Q: What does LDA give for Sn substituting for Mg in BaMg2Ag4 [I4/mmm] (1 in 8)?
A: The DOS near EF (about ±0.4 eV) is 0.383 states/eV per atom.

Q: What does PBEsol give for the (100) surface of YPt5Al2 [I4/mmm] (6.1 Å film) (remark: doubtful)?
A: The DOS near EF (about ±0.2 eV) is 0.362 states/eV per atom.

Task: estimate the HSE06+D3(BJ) result for a neutral S vacancy defect (site 1 of 4) in InGa3S4 [R3m] (32-site supercell, all Δμ = 0 relative to the elemental phases) (remark: doubtful: it includes the strain energy of another functional's geometry).
Answer: energy of formation 3.89 eV

Q: What does BEEF-vdW give for a neutral La vacancy in LaIr3Ni2 [P6/mmm] (36-atom cell)?
A: The DOS near EF (about ±0.4 eV) is 1.069 states/eV per atom.

Q: What does LDA give for ZrPd2In (110) [Fm-3m] (film 9.2 angstroms in thickness)?
A: The WF is 3.93 eV.

Q: What does SCAN+rVV10 give for Zn-site Li (next to 1 S and 3 Se) in MgZnSSe [Cm] (1-in-8 replacement) (remark: doubtful: it includes the strain energy of another functional's geometry)?
A: The substitution energy is 0.45 eV.

Task: estimate the r2SCAN+D3(BJ) result for a neutral Al vacancy defect in MgIrRhAl [F-43m] (32-site supercell, all Δμ = 0 relative to the elemental phases).
Answer: energy of formation 5.71 eV

Task: estimate the PET-OMAD-S+D3(BJ) (machine-learned potential) result for CsK4H5 [C2/m].
Answer: average volume per atom 22.1 Å³ per atom

Q: What does PBEsol give for Mn6Fe2Co [Immm]?
A: The calculated band gap Eg is 0.00 eV.

Task: estimate the SevenNet-0 (machine-learned potential) result for Ta3V2Mo3 (010) [Immm] (film 4.5 angstroms in thickness).
Answer: surface energy 2.40 J/m^2

Q: What does optB86b-vdW give for I-site S in H4NI phase III (1-in-8 replacement)?
A: The total spin moment ms of the cell is 1.001 μB and the highest spin moment of any atom is 0.444 μB.

Task: estimate the r²SCAN result for Ba2AuSb (110) [Fm-3m] (film 11.5 angstroms in thickness).
Answer: electron affinity (EA) 2.46 eV

Task: estimate the PBEsol result for Pb-site Ga in FrPbF3 [R3c] (1-in-6 replacement) (remark: doubtful: the moment doesn't fit the electron count, so bands are partly filled on this k-mesh).
Answer: total spin moment ms of the cell 0.778 μB and highest spin moment of any atom 0.277 μB

Q: What does HSE06 give for LaCu4P3 [P4/mmm]?
A: The DOS near EF (about ±0.4 eV) is 0.278 states/eV per atom.

Task: estimate the MACE-MPA-0 (machine-learned potential) result for neutral Ag on the Co site (next to 3 Ag, 8 Co and 1 Cu) in Co6AgCu [C2/m] (32-site supercell, all Δμ = 0 relative to the elemental phases).
Answer: energy of formation 0.63 eV

Task: estimate the MACE-MPA-0 (machine-learned potential) result for a neutral O vacancy (site 1 of 9) in GaAlO3 [Cm] (30-atom cell, from the pure elements).
Answer: energy of formation 5.16 eV

Q: What does TM give for a neutral Sn vacancy defect (next to 3 S and 3 Se) in TaSn2S4Se2 [P1] (calculated in a cell of 36 atoms)?
A: The DOS near EF (about ±0.4 eV) is 0.157 states/eV per atom.

Task: estimate the r2SCAN+rVV10 result for Sn-site Cr in A15 V3Sn (1-in-8 replacement).
Answer: DOS near EF (about ±0.4 eV) 1.162 states/eV per atom

Task: estimate the r2SCAN+rVV10 result for a (100)-oriented surface of nickel disulphide (NiS2) [Pnnm] (film 13.6 angstroms in thickness).
Answer: DOS near EF (about ±0.2 eV) 0.762 states/eV per atom

Task: estimate the GAM result for a neutral Nb vacancy defect (next to 7 Al, 5 Co and 4 Nb) in NbCoAl [Amm2] (calculated in a cell of 36 atoms).
Answer: DOS near EF (about ±0.4 eV) 0.982 states/eV per atom

Task: estimate the HSE12s result for ZrPdIn5 [P4/mmm].
Answer: DOS near EF (about ±0.4 eV) 0.395 states/eV per atom

Task: estimate the PBEsol+D3(BJ) result for neutral Al on the In site (site 4 of 4) in In2AlPSb2 [P3m1] (48-site supercell, all Δμ = 0 relative to the elemental phases) (remark: doubtful: it includes the strain energy of another functional's geometry).
Answer: energy of formation -0.22 eV

Q: What does r²SCAN give for Au-site Hg in Pd2AuZn [P4/mmm] (1-in-8 replacement)?
A: The DOS near EF (about ±0.4 eV) is 0.246 states/eV per atom.

Task: estimate the HSE06 result for SrZn2P2 [I4/mmm].
Answer: formation energy from the elements -0.71 eV/atom

Q: What does MACE-MPA-0 (machine-learned potential) give for BaPbVO4 [Cmcm]?
A: The maximum zone-centre phonon frequency ω_max of the modelled cell is 580.2 1/cm.

Q: What does r2SCAN+D3(BJ) give for a neutral Mo interstitial in Mo2Ge3 [C2/m] (calculated in a cell of 30 atoms)?
A: The DOS near EF (about ±0.4 eV) is 0.458 states/eV per atom.

Q: What does HSE06 give for a neutral Ga vacancy (site 2 of 3) in InGa3AsSb3 [Pmm2] (32-atom cell, from the pure elements) (remark: doubtful: it includes the strain energy of another functional's geometry)?
A: The energy of formation is 2.82 eV.

Task: estimate the rev-vdW-DF2 result for a two-dimensional crystal of tantalum(IV) selenide (TaSe2) [P-6m2] (layer count 4) (remark: doubtful: the cells may differ in a second way, such as a distortion that only some of them made, so their differences needn't come from the stated change).
Answer: WF 5.67 eV
When TaSe2 (P63/mmc) is measured, the work function is 5.5 eV (film, 4 layers, in-situ ultraviolet photoemission).

Q: What does PBEsol give for WPd9Zn2 [P4/mmm]?
A: The formation energy from the elements is -0.28 eV/atom.

Q: What does r²SCAN give for NiCu3 (001) [Pmmn] (film 8.6 angstroms in thickness)?
A: The mean nearest-neighbor separation is 2.454 Å, the film thickness measured between the outermost atomic centers is 6.968 Å and the min. internuclear distance is 2.428 Å.

Task: estimate the r²SCAN result for LiRhS2 [P-3m1].
Answer: formation energy from the elements -0.99 eV/atom

Q: What does PBEsol+SOC give for Li-site Ni in a sheet of LiH2N (with 8.33% nickel)?
A: The total spin moment ms of the cell is 0.994 μB, the highest spin moment of any atom is 0.905 μB and the largest orbital moment magnitude on any atom is 0.235 μB.